Simulation summary

MgCu2Sn in P4/mmm, tetragonal by DFT-PBEsol → bulk modulus 90 GPa
CaZn2Ga4 in I4/mmm, tetragonal by BEEF-vdW → density of states within about 0.2 eV of the Fermi level 0.311 states/eV per atom
tetragonal germania, under uniaxial strain of -0.8% in the [001] direction by evGW@r²SCAN → calculated band gap 4.96 eV; vs experimental value: unstrained GeO2 (rutile, P42/mnm): band gap 4.68 eV (10 K, optical absorption)
ZrTi2CuIn2 in I4/mmm, tetragonal by DFT-r2SCAN → lowest optical phonon at the zone centre (negative if imaginary) 57.38 cm⁻¹